At the r2SCAN+rVV10 level, SO3 in P21/c (+1% biaxial strain in the (010) plane) shows a volume of 12.9 Å³ per atom. Experimentally, unstrained SO3 (P21/c) has a volume of 13.78 Å³/atom (diffraction). According to GGA-PBEsol, monoclinic ScGe2SbSe4S in #8 has a volume of 23.7 Å³ per atom. At the GGA-PBEsol level, Tl2PbI3Cl in Cm shows a volume of 41.8 Å³ per atom. At the r²SCAN level, orthorhombic ordered In0.8Al0.2P0.8As0.2 in #44 shows a volume of 25.1 Å³ per atom. According to HSE, rhombohedral ordered Cd0.5Zn0.5Se in #160 ((0001) biaxial strain, ε = -2%) has a volume of 25.3 Å³ per atom. According to GGA-PBEsol, tetragonal Ir5Ni in #123 ((110) biaxial strain, ε = -1%) has a volume of 13.3 Å³ per atom. According to PET-OMat-S (machine-learned potential), monoclinic YInSc2Al2N6 in #8 has a volume of 11.3 Å³ per atom. At the PET-OMAD-S (machine-learned potential) level, rhombohedral Pt3Ag5 in #166 shows a volume of 15.8 Å³ per atom. At the PET-OMat-S (machine-learned potential) level, monoclinic Sn3Pb2SeTe4 in #12 shows a volume of 32.8 Å³ per atom. At the GGA-PBEsol level, HfAuAl in P-6m2 shows a volume of 17.7 Å³ per atom. According to GGA-PBEsol, trigonal BeZn5Se6 in #156 has a volume of 21.5 Å³ per atom. According to r2SCAN-L, Cu6GaGe in P-6m2 has a volume of 12.5 Å³ per atom. At the TPSS level, rhombohedral BaTiO3 in R3m (-0.8% biaxial strain in the (11-20) plane) shows a volume of 12.7 Å³ per atom. In the lab, unstrained BaTiO3 (R3m) shows a volume of 12.85 Å³/atom (diffraction). At the r²SCAN level, rhombohedral ordered Sn0.25Si0.75 in #160 shows a volume of 23.5 Å³ per atom. At the rVV10 level, triclinic ordered HfS0.5Se1.5 in #2 shows a volume of 25.7 Å³ per atom. According to LDA, zinc-blende AlN has a volume of 10.3 Å³ per atom. As measured, AlN (P63mc) has a volume of 10.43 Å³/atom (diffraction).